When a La2 Mg1(001) slab in No. 63 (5.7 Å film) is calculated with PBEsol+D3(BJ) (remark: doubtful: it includes the strain energy of another functional's geometry), the surface energy is 1.07 J/m2. We ran rSCAN on CaSnO3 (calcium stannate) in No. 148 and found that its calculated bandgap is 3.81 eV. In experiments on CaSnO3 (R-3), the band gap is 4.4 eV (powder, optical absorption). We ran r2SCAN+rVV10 on Ag1 Sr8 Zn1 in No. 65 and found that its volume per atom is 43.9 A^3/atom. When P substituting for Se in Mg3CdSe4 in P-43m (1 in 16) is calculated with hybrid DFT (HSE06) (remark: doubtful: a missing or small moment may come from starting with too little spin, or none), the substitution energy is 3.44 eV. When the neutral point defect In_As (site 1 of 4) in As4 Ga3 In3 P2 in No. 1 (24-atom cell) is calculated with DFT (r2SCAN), the calculated gap between the highest occupied and lowest unoccupied levels is 0.000 eV. We ran MACE-MPA-0 (machine-learned potential) on an Ir1 Ni1 Sn4(101) slab in No. 123 (10.9 Å film) and found that its surface energy is 0.64 J/m2. We ran MS-PBEl on ordered ZrTa2MoSi1.5Ge0.5 in No. 5 (remark: doubtful: it includes the strain energy of another functional's geometry) and found that its formation energy from the elements is -0.45 eV per atom. When Ag1 Al1 Mo8 Nb4 Ti2 in No. 12 is calculated with DFT (r2SCAN), the ρ is 8.774 g/cm³, the average nearest-neighbor distance ⟨d_NN⟩ is 2.714 Å, the a-axis lattice constant is 14.94 Å, the b-axis lattice constant is 4.508 Å, the c is 7.814 Å and the conventional-cell β is 99.90 °. We ran r2SCAN+D3(BJ) on the point defect Cd_Ga in β-gallium(II) sulfide in No. 194 (1 in 16) and found that its a-axis lattice constant is 3.613 Å, its c is 15.27 Å, its average distance from the dopant site to its 4 nearest neighbors is 2.500 Å and its change in cell volume per atom is 0.324 %. When a neutral Y vacancy (site 1 of 2) in LaY3As4 in Cmmm (48-atom cell) is calculated with DFT-LDA, the DOS near E_F (about ±0.4 eV) is 0.232 states/eV per atom. We ran DFT (PBEsol) on the neutral point defect Se_In (site 7 of 8) in a sheet of ordered InTe0.25Se0.375S0.375 (32-atom cell) (remark: doubtful: the cell, or its vacuum, may be too small for this result) and found that its IP is 5.09 eV. When Al6 Co2 Rh3 Ru1 in No. 25 is calculated with TM, the calculated bandgap is 0.00 eV. We ran DFT-LDA on a chalcopyrite BeGeAs2(110) slab (11.4 Å film) and found that its calculated bandgap is 0.30 eV. We ran N12-SX on the (100) surface of SrTe2 in I4/mcm (13.8 Å film) and found that its calculated min. direct gap is 1.836 eV. We ran SG4 on the (110) surface of Hf2TiNi in P4/mmm (8.8 Å film) (remark: doubtful: it includes the strain energy of another functional's geometry) and found that its surface energy is 1.94 J/m2. We ran DFT (PBEsol) on Sr3Bi2 (tristrontium dibismuthide) in No. 167 and found that its K_0 is 24 GPa. When K1 Li1 Mg1 O2 in No. 12 is calculated with MACE-MPA-0+D3(BJ) (machine-learned potential), the K_0 is 56 GPa. We ran DFT (r2SCAN) on the (0001) face of MoGe2 (molybdenum digermanide) in No. 180 (6.7 Å film) and found that its calculated bandgap is 0.00 eV. Experiment gives bulk MoGe2 (phase not stated) a band gap of 0 eV (metallic, no gap). When Ni2 Ru1 W1 in No. 119 is calculated with DFT (PBEsol), the θ_D from elastic constants is 426.3 K. When ordered Sn0.4Si0.6 in No. 8 is calculated with DFT (r2SCAN), the a-axis lattice constant is 13.84 Å, the b-axis lattice constant is 4.140 Å and the c is 10.22 Å. We ran MS-B86bl on Ge3SiC in Cm and found that its DOS near E_F (about ±0.2 eV) is 0.032 states/eV per atom. When Ga1 Pd6 Sr2 in No. 12 is calculated with DFT-LDA (remark: doubtful: it includes the strain energy of another functional's geometry), the formation energy from the elements is -0.56 eV per atom. When the neutral point defect v_N in As1 N1 O1 Th2 in No. 156 (30-atom cell) is calculated with hybrid DFT (HSE06), the calculated gap between the highest occupied and lowest unoccupied levels is 0.000 eV, the total magnetic moment per cell is 1 μ_B and the maximum local spin moment is 0.059 μ_B. We ran r2SCAN+rVV10 on the (110) surface of InSnI3 in C2/m (4.3 Å film) (remark: doubtful: it includes the strain energy of another functional's geometry) and found that its surface energy is 0.16 J/m2.